Crystal  Symmetry  System  Functional  Remark  Result  observed
Ni2Mo3O8  P6_3mc, No. 186  -1% equibiaxial strain in (0001)  r²SCAN  doubtful: this method may have relaxed the cell to another structure than the given one  density of electronic states g(E) within roughly 0.4 eV on either side of the Fermi level 0.244 states/eV per atom; spin polarization near the Fermi level -69.28 %; largest local spin magnetic moment μ_spin 1.646 μB; energy relative to the unstrained structure 2.637 meV atom⁻¹; mean in-plane normal stress in the tension-positive convention -3.823 GPa  unstrained Ni2Mo3O8 (hexagonal, polar honeycomb M2Mo3O8 type, P63mc): ordered moment 1.47 μB (single crystal, for Ni, 2 K, single-crystal neutron diffraction)
Cs2LiOsC6N6  Fm-3m, No. 225  -  r²SCAN  -  density of electronic states g(E) within roughly 0.4 eV on either side of the Fermi level 0.257 states/eV per atom; spin polarization near the Fermi level -82.30 %; largest local spin magnetic moment μ_spin 0.419 μB  -
Au2SnBi  P3m1  on the lattice of Cu2SnBi  MGGAC  -  density of electronic states g(E) within roughly 0.4 eV on either side of the Fermi level 0.324 states/eV per atom  -
TaPt3Se8  C2/m  -1.6% uniaxial strain along [001]  HSE03  -  density of electronic states g(E) within roughly 0.4 eV on either side of the Fermi level 0.217 states/eV per atom  -
Ba3NiRu2Ir3As6  F222, No. 22  -1.2% equibiaxial strain in (100)  PBEsol  -  density of electronic states g(E) within roughly 0.4 eV on either side of the Fermi level 0.569 states/eV per atom; energy relative to the unstrained structure 3.231 meV atom⁻¹; mean in-plane normal stress in the tension-positive convention -2.168 GPa  -
Au4In3Sn3Sb2  R3m, No. 160  -  HSE03  -  density of electronic states g(E) within roughly 0.4 eV on either side of the Fermi level 0.389 states/eV per atom  -
IrTl2SbO8  Cmmm, No. 65  -  PBEsol  -  density of electronic states g(E) within roughly 0.4 eV on either side of the Fermi level 0.283 states/eV per atom; spin polarization near the Fermi level 24.98 %; largest local spin magnetic moment μ_spin 0.668 μB  -
Au8Zn2Al  C2/m, No. 12  -1% equibiaxial strain in (100)  PBEsol  -  density of electronic states g(E) within roughly 0.4 eV on either side of the Fermi level 0.271 states/eV per atom; energy relative to the unstrained structure 0.969 meV atom⁻¹; mean in-plane normal stress in the tension-positive convention -0.913 GPa  -
Sr6AlGaO2  P4/mmm, No. 123  P4/mmm-type order, 33% pairs of dissimilar atoms  BEEF-vdW  -  density of electronic states g(E) within roughly 0.4 eV on either side of the Fermi level 0.690 states/eV per atom; total-energy difference E − E(ordered Fm-3m) -0.131 meV atom⁻¹  -
Pd20AgAu3  I4/mmm, No. 139  +0.8% axial strain in the [110] direction  HSE06  doubtful: the differences between the cells may be largely numerical noise or rounding  density of electronic states g(E) within roughly 0.4 eV on either side of the Fermi level 0.973 states/eV per atom  -
Ta6ON5  I4/mmm, No. 139  -  optB86b-vdW  -  density of electronic states g(E) within roughly 0.4 eV on either side of the Fermi level 0.533 states/eV per atom  -
InGaAs2  Imma, No. 74  -  r²SCAN  -  density of electronic states g(E) within roughly 0.4 eV on either side of the Fermi level 0.520 states/eV per atom; total-energy difference E − E(ordered P4/mmm) -14.99 meV atom⁻¹  -